Q: What does DFT-r2SCAN give for ordered Y<sub>2</sub>Hf<sub>0.5</sub>Zr<sub>0.5</sub>N<sub>3</sub> (space group C2/m, No. 12) (biaxial ε<sub>∥</sub> = -2.4%, (001) plane)?
A: The DOS within ~0.4 eV of E<sub>F</sub> is 0.181 states/eV per atom, the strain energy is 22.41 meV/atom and the mean biaxial stress (tension positive) is -11.46 GPa.

Task: estimate the PET-OMAD-S (machine-learned potential) result for PdSnS2 (space group R-3m).
Answer: incompressibility 97 GPa

Q: What does DFT-PBEsol give for Ca3GeO5 (space group P-43m)?
A: The heat of formation is -2.65 eV per atom.

Task: estimate the DFT-PBEsol result for B2 S6 Sn1 Ti1 (space group R-3, No. 148) (+1% (0001) biaxial strain, out-of-plane dimension fixed).
Answer: strain energy 1.991 meV/atom and mean biaxial stress (tension positive) 1.607 GPa

Q: What does DFT (LDA) give for Pb2CrO4 (space group I4/mmm) (on the lattice of Ba2CrO4)?
A: The calculated energy gap is 0.00 eV.

Q: What does HISS+SOC give for Pb2SeTe (space group R-3m) (-3% biaxial strain in the (0001) plane)?
A: The V/N is 30.5 Å^3/atom.

Task: estimate the Stillinger-Weber (force field) result for Hg2 Te3 Zn1 (space group Imm2, No. 44).
Answer: incompressibility 45 GPa

Q: What does DFT-PBEsol give for SrLa2Hg3 (space group P4/mmm) (+1.5% shear strain between [100] and [001])?
A: The softest optical mode frequency at q = 0 (negative if unstable) is 40.23 cm⁻¹.

Task: estimate the PET-OMat-S (machine-learned potential) result for Cd1 Li1 Rb1 S2 (space group I-4m2, No. 119).
Answer: V/N 25.1 Å^3/atom

Q: What does r²SCAN+rVV10 give for La2FeAlO6 (space group I4/m) (+1.5% biaxial strain in the (001) plane) (remark: not the ground state)?
A: The calculated energy gap is 1.41 eV.

Task: estimate the r²SCAN+D3(BJ)-ATM result for Hg1 Li1 Na1 Se4 Si1 (space group I-4, No. 82).
Answer: CBM effective mass 0.19 m₀

Q: What does DFT-PBEsol give for Au4SnSb (space group P4/mmm)?
A: The incompressibility is 113 GPa.

Task: estimate the vdW-DF-cx result for PtAlF6 (space group C2/m).
Answer: softest optical mode frequency at q = 0 (negative if unstable) 70.75 cm⁻¹

Task: estimate the DFT-r2SCAN result for ordered GaAs<sub>0.4</sub>Sb<sub>0.6</sub> (space group Imm2, No. 44) (same cell size and shape as In<sub>5</sub>As<sub>2</sub>Sb<sub>3</sub>).
Answer: calculated energy gap 0.00 eV

Q: What does DFT-HSE06 give for Ba3 Te1 (space group C2/m, No. 12)?
A: The DOS within ~0.4 eV of E<sub>F</sub> is 1.038 states/eV per atom and the frequency of the highest optical mode at Γ in the computed cell is 100.1 cm⁻¹.

Task: estimate the TM result for Mg1 Rh1 Si1 (space group P-62m, No. 189).
Answer: calculated energy gap 0.00 eV

Q: What does DFT-PBEsol give for B1 Ba1 K1 O3 (space group C2/m, No. 12)?
A: The heat of formation is -2.53 eV per atom.

Q: What does PET-OMat-S (machine-learned potential) give for ordered Sn<sub>0.5</sub>Si<sub>0.5</sub>Pb<sub>3</sub> (space group P3m1, No. 156)?
A: The heat of formation is 0.32 eV per atom.

Task: estimate the DFT-r2SCAN result for Ba1 Ge1 Zn1 (space group P6<sub>3</sub>/mmc, No. 194).
Answer: DOS within ~0.2 eV of E<sub>F</sub> 0.194 states/eV per atom, intraband plasma frequency ω<sub>p</sub> (isotropic average) 1.845 eV, ω<sub>p</sub> (basal plane) 2.112 eV, intraband plasma energy for polarisation parallel to the c axis 1.133 eV, bulk resistivity × MFP, directional mean 71.59 10⁻¹⁶ Ω m² and product of resistivity and electron mean free path in the ab plane 57.83 10⁻¹⁶ Ω m²

Q: What does PBEsol+SOC give for ordered In<sub>0.5</sub>Ga<sub>0.25</sub>Al<sub>0.25</sub>P (space group Pm, No. 6)?
A: The calculated smallest valence-to-conduction band gap at the same k-point is 0.878 eV.

Q: What does DFT-PBEsol give for ordered Si<sub>0.5</sub>Ge<sub>0.5</sub> (space group R-3m, No. 166) (biaxial ε<sub>∥</sub> = +1%, (11-20) plane)?
A: The softest optical mode frequency at q = 0 (negative if unstable) is 54.99 cm⁻¹.

Q: What does DFT-HSE06 give for Al4 As1 B2 Sb5 (space group P3m1, No. 156) (+2.25% shear, axes [0001] and [1-100])?
A: The calculated energy gap is 0.38 eV.

Q: What does HSE03+SOC give for Ca1 Cu1 Ir1 La1 (space group P3m1, No. 156)?
A: The V/N is 24.8 Å^3/atom.

Task: estimate the DFT-PBEsol result for Al1 O3 Sc1 (space group R-3, No. 148).
Answer: total (electronic + ionic) dielectric constant 15.8

Experimentally, Sn3N4 (Fd-3m) has a nanoindentation hardness of 13 GPa (polycrystal, load 0.003 N, nanoindentation).
Q: What does PET-MAD-S 1.6 (machine-learned potential) give for β-Sn<sub>3</sub>N<sub>4</sub> (space group P6<sub>3</sub>/m, No. 176)?
A: The single-crystal elastic constant C44 is 31.09 GPa, the frequency of the highest optical mode at Γ in the computed cell is 754.9 cm⁻¹, the Hill-averaged Poisson ratio is 0.368, the Vickers hardness (empirical model) is 5.107 GPa, the v<sub>L</sub> (polycrystal) is 5.263 km/s and the shear sound speed (polycrystalline) is 2.407 km/s.

Q: What does DFT-r2SCAN give for RbHS (space group Cmcm) (+1% biaxial strain in the (001) plane)?
A: The total (electronic + ionic) dielectric constant is 5.8.

Task: estimate the DFT-HSE06 result for ordered Hg<sub>0.75</sub>Zn<sub>0.25</sub>Se<sub>0.75</sub>Te<sub>0.25</sub> (space group R3m, No. 160).
Answer: harmonic mean of the directional hole effective masses 0.111 m₀

Task: estimate the HISS result for A15 Mo<sub>3</sub>Sn (space group Pm-3n, No. 223) (+1.6% (110) biaxial strain, out-of-plane dimension fixed).
Answer: DOS within ~0.2 eV of E<sub>F</sub> 0.479 states/eV per atom, strain energy 14.75 meV/atom and mean biaxial stress (tension positive) 8.801 GPa

Q: What does DFT-PBEsol give for Al1 Bi1 La1 O6 Ru1 (space group R3, No. 146) (at 6 gigapascals)?
A: The V/N is 11.1 Å^3/atom.

Task: estimate the DD-RSH-CAM result for Bi1 Cd2 O6 Sc1 (space group R3, No. 146).
Answer: calculated smallest valence-to-conduction band gap at the same k-point 3.610 eV

Q: What does DFT-PBEsol give for C1 Mo2 N1 Ru2 (space group Pm, No. 6) (remark: without LO-TO splitting)?
A: The top zone-centre optical mode is 609 cm⁻¹.

Task: estimate the DFT-HSE06 result for Ti2CN4 (space group P-3m1) (on the lattice of Hf2CN4).
Answer: calculated smallest valence-to-conduction band gap at the same k-point 2.480 eV